DFT results

We ran rSCAN on AlGa2NP2 in I-4m2 (ε_biax = -2.4% in the (001) plane) and found that its V/N is 16.7 Å³ per atom.
When SnSi3 in Pmmn is calculated with DFT-r2SCAN, the lattice parameter a is 4.031 Å, the lattice parameter b is 8.082 Å, the c-axis lattice parameter is 5.741 Å, the ρ is 3.604 g/cm^3, the average distance from each atom to its closest neighbor is 2.401 Å and the shortest Sn–neighbor distance in the first coordination shell is 2.562 Å.
When CdZn4Se2Te3 in R3m is calculated with DFT-PBEsol, the theoretical minimum vertical band gap is 0.579 eV.
When Ta3C2 in P4/mbm is calculated with DFT-HSE06, the theoretical bandgap energy is 0.00 eV.
Experiment gives unstrained CdO (Fm-3m) a volume of 12.94 Å³/atom (diffraction). When CdO in R3m ([0001] axis strained uniaxially by -2%) is calculated with DFT-HSE06, the V/N is 16.2 Å³ per atom.
When Pd2TaP2 in P-3m1 (at the lattice parameters of ZrPd2P2) is calculated with MS-B86bl, the DOS within ~0.2 eV of EF is 0.500 states/eV per atom.
When MoNaCsCl6 in P312 (ε_biax = -2.4% in the (0001) plane) is calculated with DFT-r2SCAN, the lowest zone-centre optic mode frequency (negative when imaginary) is 20.13 cm⁻¹.
When Mg2CaSeS2 in Immm is calculated with DFT (LDA) (remark: doubtful: it includes the strain energy of another functional's geometry), the ΔE_mix vs. Immm CaMg2S3 and Immm CaMg2Se3 is 10.73 meV atom⁻¹.
When CuNi5 in P4/mmm is calculated with DFT-HSE06 (remark: without LO-TO splitting), the highest phonon wavenumber at q = 0 (without LO–TO splitting) is 290 cm⁻¹.
We ran HSE06+D3(BJ) on Ga8TeSe7 in P3m1 ([11-20] axis strained uniaxially by -1.5%) and found that its theoretical bandgap energy is 1.39 eV.
When WOCl4 in I4 is calculated with DFT-HSE06, the theoretical bandgap energy is 2.90 eV.
When Ni4LuGe in F-43m (at the lattice parameters of LuNi4Sn) is calculated with rMS-RPBEl, the DOS within ~0.2 eV of EF is 0.818 states/eV per atom.